- LiNaO8Cl2 in Amm2: DFT-PBE (remark: doubtful) volume 14 Å3/atom
- B2Al2P3Sb in Amm2: DFT-r2SCAN volume 18 Å3/atom
- Ga5InN6 in Pm: DFT-PBE volume 12 Å3/atom
- Mg2PBr in P-6m2: DFT-PBEsol volume 24 Å3/atom
- FeSe in P6_3mc: DFT-PBE (remark: not the ground state) volume 22 Å3/atom [experimental value: FeSe (P4/nmm): volume = 19.68 Å³/atom (293 K, diffraction)]
- NbTaPN in P1: PET-MAD-S 1.6 (machine-learned potential) volume 14 Å3/atom
- Mn2HgS3 in Imm2: DFT-PBE volume 24 Å3/atom
- AlSc2GaN4 in I4/mmm: SevenNet-l3i5 (machine-learned potential) volume 11 Å3/atom
- Mn3Ge in P6_3/mmc: DFT-PBEsol volume 12 Å3/atom
- ZrO2 in P4_2/nmc: MACE-MPA-0 (machine-learned potential) volume 12 Å3/atom [experimental value: volume = 11.16 Å³/atom (diffraction)]
- GaAlAs2 in Cm: DFT-PBEsol volume 23 Å3/atom
- CuS2 in Pnnm: DFT-PBE volume 17 Å3/atom [experimental value: CuS2 (P21): volume = 15.46 Å³/atom (293 K, diffraction)]
- Na3AgF4 in Pm-3m: PET-MAD-S 1.6 (machine-learned potential) volume 13 Å3/atom
- TiMo2HfO8 in Pmmm: DFT-PBE volume 12 Å3/atom
- Sb2NbVO10 in Pm: DFT-PBEsol volume 15 Å3/atom
- ordered Ge0.5Si0.5O2 in I4_1md: r2SCAN+rVV10 volume 8 Å3/atom
- LuLaO3 in P3m1: MACE-MPA-0+D3(BJ) (machine-learned potential) volume 14 Å3/atom
- TaTiSi4 in C2/m: DFT-r2SCAN volume 15 Å3/atom
- Ba2Cl3F in Pmc2_1: DFT-PBEsol volume 25 Å3/atom
- wurtzite AlN in P6_3mc: MACE-MPA-0+D3(BJ) (machine-learned potential) volume 10 Å3/atom [experimental value: volume = 10.43 Å³/atom (diffraction)]
- Se in C2: DFT-PBEsol volume 24 Å3/atom [experimental value: Se (P21/c): volume = 29.81 Å³/atom (299 K, diffraction)]
- α-LiFeO2-type InLiO2: DFT-PBEsol volume 11 Å3/atom
- NaCl-type SnSe: DFT-PBEsol volume 26 Å3/atom [experimental value: volume = 27.27 Å³/atom (diffraction)]
- C38-type AlMnGe: MACE-MPA-0 (machine-learned potential) volume 15 Å3/atom [experimental value: volume = 15.15 Å³/atom (diffraction)]
- GaAl2PAs2 in I-4m2: MACE-MPA-0 (machine-learned potential) volume 23 Å3/atom
- CdInEuSb2 in P3m1: DFT-PBEsol volume 29 Å3/atom
- Si4GeC3 in P-43m: DFT-PBE volume 13 Å3/atom
- Nb2BP in P63/mmc: PET-MAD-S 1.6 (machine-learned potential) volume 14 Å3/atom
- SiC7 in P-43m: WC volume 7 Å3/atom
- Cd3HgS4 in Cm: PET-OMat-S (machine-learned potential) volume 26 Å3/atom
- In2NAs in R3m: DFT-PBEsol volume 21 Å3/atom
- Li4SO in P4/mmm: DFT-PBE volume 12 Å3/atom